{"formula": "triclinic TeSe", "sg": "P1", "xc": "r²SCAN+rVV10", "G [GPa]": 14, "E [GPa]": 35}
{"formula": "rhombohedral W3C2", "sg": "R-3c", "xc": "DFT (r2SCAN)", "density [g/cm3]": 16.34, "atomization energy per atom [eV/atom]": 7.73, "DOS(EF) [per eV per atom]": 0.61}
{"formula": "BiSb3", "sg": "P21/m", "xc": "DFT (r2SCAN)", "density [g/cm3]": 7.18, "formation energy ΔEcp relative to the most competing phases [meV/atom]": 14, "atomization energy per atom [eV/atom]": 2.47, "DOS(EF) [per eV per atom]": 0.077}
{"formula": "Li2O2", "sg": "P-6", "xc": "DFT (r2SCAN)", "cell volume per atom [Å³ per atom]": 8.1, "experiment": "Li2O2 (P63/mmc): volume = 8.37 Å³/atom (diffraction)"}